First-principles data

compound	space group	case	theory	remark	result	expt.
In3Ga2PAs4(010) surface	Cm, #8	d_slab = 4.2 Å	LDA	doubtful: it includes the strain energy of another functional's geometry	specific surface energy 0.6 J m⁻²	-
Ca3Mg4Sc(110) surface	P4/mmm, #123	d_slab = 10.7 Å	r2SCAN	-	mean nearest-neighbour (NN) spacing 3.220 Å; film thickness t from the outermost nuclear positions 8.564 Å; minimum interatomic distance 2.971 Å	-
Nb3Mo3AgAl	R3, #146	neutral silver-site vacancy (VAg), 32-atom supercell, referenced to the pure elements	r2SCAN+D3(BJ)	-	E_form 2.2 eV	-
Ba3Cu2O5	-	(010) slab, roughly 8 angstroms thick, using the ordered phase's crystallographic axes, outermost barium atoms replaced by lead	r2SCAN	doubtful	IP 3.6 eV	-
HfMoPt4Si6	Pm, #6	germanium atom occupying a silicon lattice site (GeSi) (next to 2 Hf, 2 Mo and 2 Pt), site fraction 1/12	PET-OMat-S (machine-learned potential)	-	substitutional energy 0.5 eV	-
zirconium dioxide (ZrO2)	C2/m, #12	-	PBEsol	-	volume per atom 15 Å3/atom	ZrO2 (P21/c): volume 11.74 Å³/atom (diffraction)
TiIrPdCu(110) surface	F-43m, #216	d_slab = 8.5 Å	rev-vdW-DF2	-	density of states within about 0.2 eV of the Fermi energy 0.522 states/eV per atom	-
cobalt distannide (CoSn2)	I4/mcm, #140	platinum atom occupying a cobalt lattice site (PtCo), site fraction 1/8	r2SCAN	-	a-axis lattice constant 6.345 Å; unit cell dimension c 5.477 Å; doped-site bond distance d_avg, averaged over the 10 nearest neighbours 2.802 Å; change in average atomic volume 2.018 %	-